Computed values

According to r²SCAN, Hf3ZnO (space group No. 63) has a shear elastic modulus of 89 GPa and a modulus of elasticity in tension of 226 GPa.

At the r²SCAN level, HgPt4Te3 (space group No. 164) shows a shear elastic modulus of 20 GPa and a modulus of elasticity in tension of 52 GPa.

According to r²SCAN, Co3AlSi5 (space group Imm2) has a shear elastic modulus of 60 GPa and a modulus of elasticity in tension of 163 GPa.

According to r²SCAN, LiInO2 (space group No. 141) has a shear elastic modulus of 61 GPa and a modulus of elasticity in tension of 155 GPa.

According to r²SCAN+U, YFe2O5 (space group No. 36) has a shear elastic modulus of 44 GPa and a modulus of elasticity in tension of 113 GPa.

At the r²SCAN+rVV10 level, Ba3Sr2(BO3)3Br (space group No. 20) shows a shear elastic modulus of 25 GPa and a modulus of elasticity in tension of 67.3 GPa.

At the r²SCAN level, Fe9Ni16Hg4Bi (space group No. 123) shows a shear elastic modulus of 38 GPa and a modulus of elasticity in tension of 102 GPa.

According to r²SCAN, LuAuO2 (space group R-3m) has a shear elastic modulus of 32 GPa and a modulus of elasticity in tension of 89 GPa.

According to r²SCAN+rVV10, Ba4GeTe2 (space group No. 122) has a shear elastic modulus of 18 GPa and a modulus of elasticity in tension of 45 GPa.

At the r²SCAN+rVV10 level, InPa3O8 (space group R-3m) shows a shear elastic modulus of 45 GPa and a modulus of elasticity in tension of 118 GPa.

According to r²SCAN+U, Mo3O8 (space group No. 4) has a shear elastic modulus of 33 GPa and a modulus of elasticity in tension of 89 GPa.

At the r²SCAN level, Sc2Zr5GeSe14 (space group No. 2) shows a shear elastic modulus of 23 GPa and a modulus of elasticity in tension of 55 GPa.

According to r²SCAN+rVV10, CuInSe2 (space group No. 12) has a shear elastic modulus of 19 GPa and a modulus of elasticity in tension of 51 GPa. Experiment gives CuInSe2 (I-42d) a shear modulus of 21.81 GPa (polycrystal, 295 K, from pulse-echo speeds of sound). Experiment gives CuInSe2 (chalcopyrite, I-42d) a Young's modulus of 68.8 GPa (ultrasound).

According to r²SCAN+rVV10, Pt6InAl (space group No. 123) has a shear elastic modulus of 81 GPa and a modulus of elasticity in tension of 219 GPa.

At the r²SCAN level, L10 CuAu shows a shear elastic modulus of 31 GPa and a modulus of elasticity in tension of 86 GPa. In experiments on CuAu (fcc, Fm-3m), the Young's modulus is 102.97 GPa (polycrystal).

At the r²SCAN level, HfPtGe (space group No. 62) shows a shear elastic modulus of 87 GPa and a modulus of elasticity in tension of 227 GPa.